crystal  space group  experimental value  functional  remark  ΔHf [eV/atom]
orthorhombic MnAu2  Immm  -  AM05  doubtful: it includes the strain energy of another functional's geometry  -0.04
cubic ZrPdCuSn  F-43m  -  MS2  doubtful: it includes the strain energy of another functional's geometry  -0.58
C15 NaPt2  -  -  PBEsol  -  -0.29
orthorhombic Pt2Pd2Mg  Immm  -  r2SCAN-L  doubtful: it includes the strain energy of another functional's geometry  -0.39
tetragonal BaNbRhAs2  I-4m2  -  PBEsol  -  -0.81
monoclinic AuAlSeS  P2  -  HSE06  -  -0.69
tetragonal InScB2N4  I-42m  -  r2SCAN+D3(BJ)  -  -0.56
tetragonal Mg2AuCu  P4/mmm  -  PBEsol  -  -0.33
tetragonal PtAl  P4/nmm  PtAl (P213): formation enthalpy -199.9 kJ/mol (quoted from the de Boer and Pretorius compilations)  optB86b-vdW  doubtful: it includes the strain energy of another functional's geometry  -0.96
tetragonal BaHfRuAs2  I-4m2  -  mBEEF  -  -0.95
trigonal SrMgAu2Ga2  P-3m1  -  PBEsol  -  -0.61
orthorhombic HfMo2Si6  C222  -  HSE06  -  -0.47